Computed values

* Zr2GeSiO8 in Pmmm: PBE density 5.078 g/cm3, average nearest-neighbor distance 1.956 Å, lattice parameter along the a axis 3.052 Å, b-axis lattice constant 6.621 Å, c 6.655 Å, mean distance d_avg of the 6 nearest atoms from the Zr site 2.058 Å
* GeO4Zr in Pc: PBEsol bulk elastic modulus 206 GPa [measured: GeO4Zr (I41/a): bulk modulus 238 GPa (high-pressure angle-dispersive powder X-ray diffraction)]
* delta′-NbN in P63/mmc, at 15 GPa: PBE atomic volume 10.3 Å3/atom [measured: NbN (P63/mmc) at ambient pressure: volume 10.55 Å³/atom (diffraction)]
* cubic O3SrTi, (111) in-plane biaxial strain of -3%: PBEsol (remark: without LO-TO splitting) top zone-centre optical mode 609 cm⁻¹ [measured: unstrained O3SrTi (cubic perovskite, Pm-3m): highest zone-centre phonon 544 cm⁻¹ (single crystal, 300 K, infrared ellipsometry)]
* CSi3 in R3m: GFN1-xTB (tight binding) (remark: doubtful: it relaxed to a cell whose proportions differ from the given one's by over 8%) atomic volume 16.3 Å3/atom
* C2HfTa in P2/m: MACE-MPA-0 (machine-learned potential) bulk elastic modulus 335 GPa
* Pb2NBr in R-3m: PBE density of states within about 0.2 eV of the Fermi energy 0.131 states/eV per atom
* CdHgSe3Zn in Imm2: Stillinger-Weber (force field) (remark: without LO-TO splitting) top zone-centre optical mode 307 cm⁻¹
* BiO7TaY2 in Imma: PBE ΔEf -2.80 eV per atom
* CuTe2Y in P3m1, (10-10) in-plane biaxial strain of -1.2%: PET-MAD-S 1.6+D3(BJ) (machine-learned potential) E_strained − E_unstrained 2.481 meV/atom, mean in-plane normal stress in the tension-positive convention -1.210 GPa
* ordered Mg0.5Hg0.5S in R3m, -2.4% [11-20] uniaxial strain, lateral dimensions fixed: HSE06@PBE calculated band gap Eg 1.79 eV
* GaP in R-3m, under biaxial strain of +3.6% in the (0001) plane, other dimensions fixed: HSE06@PBE calculated Eg^dir 1.531 eV [measured: unstrained GaP (zincblende, F-43m): smallest direct gap 2.8 eV (Γ15v to Γ1c)]
* ordered Si0.5Ge0.5O2 in Pnc2: PBEsol ΔEf -2.21 eV per atom
* S4SnTe4W3 in P3m1: LDA (remark: doubtful: it includes the strain energy of another functional's geometry) ΔEf -0.37 eV per atom
* ordered MoS0.25Se1.75 in P3m1, (0001) in-plane biaxial strain of -1.5%: LDA average electron effective mass 0.52 m_0
* AsClTi in P3m1, (0001) in-plane biaxial strain of -1%: PBE+D3(BJ) lattice parameter along the a axis 3.422 Å, c 5.941 Å, density 4.362 g/cm3, average nearest-neighbor distance 2.494 Å, shortest As–neighbor distance in the first coordination shell 2.472 Å, longest As–X distance (X = first-shell neighbor) 2.472 Å
* In4N3P in P-43m: PBE+D3(BJ) atomic volume 18.2 Å3/atom
* Ga7N4As3 in R3m: LDA density of states within about 0.4 eV of the Fermi energy 0.123 states/eV per atom
* WMoS2Se2, sheet: r2SCAN electron affinity (EA) 4.12 eV
* GeHgI4, nanosheet: PET-OMat-S (machine-learned potential) (remark: without LO-TO splitting) top zone-centre optical mode 155 cm⁻¹
* InGaAlN3 in P3m1, -1.5% biaxial strain in the (0001) plane: PBEsol atomic volume 12.1 Å3/atom
* Co6MoTa in P4/mmm, at a pressure of 10 GPa: r2SCAN atomic volume 11.1 Å3/atom
* BCl2O3RbZn2 in R32: SCAN directional harmonic mean hole mass ⟨1/mh*⟩⁻¹ 1.971 m_0
* Sn4S2TeSe in Pm: r2SCAN (remark: doubtful: it includes the strain energy of another functional's geometry) ΔEf -0.39 eV per atom
* MgCd2ZnO4 in Amm2: MACE-MPA-0 (machine-learned potential) atomic volume 14.5 Å3/atom
* Ag11CuSn4 in Amm2, (001) in-plane biaxial strain of +0.8%: PET-OMat-S (machine-learned potential) E_strained − E_unstrained 0.548 meV/atom, mean in-plane normal stress in the tension-positive convention 0.541 GPa
* Cl6MnSn in R3: rev-vdW-DF2 average electron effective mass 1.13 m_0
* CoAgGa in P3m1, spins ferromagnetic: PBEsol magnetic moment per atom 0.37 μB per atom
* LaTe3, sheet, on the lattice of ThTe3: r2SCAN density of states within about 0.2 eV of the Fermi energy 1.285 states/eV per atom
* hcp Ru, under biaxial strain of -2.4% in the (10-10) plane, other dimensions fixed: PBE min. optical phonon freq. at Γ (imag. as negative) 210.7 cm⁻¹
* ordered ZrSe0.5Te1.5 in P3m1, +2.4% [1-100] uniaxial strain: rVV10 density of states within about 0.4 eV of the Fermi energy 0.419 states/eV per atom, E_strained − E_unstrained 3.799 meV/atom, stress along the uniaxial loading direction (positive for tension) 1.639 GPa
* ordered Ge0.5Sn0.5S1.5Se0.5 in P3m1, under biaxial strain of -4.5% in the (0001) plane, other dimensions fixed: HSE06 (remark: doubtful: so small a gap may close between the k-points) calculated band gap Eg 0.05 eV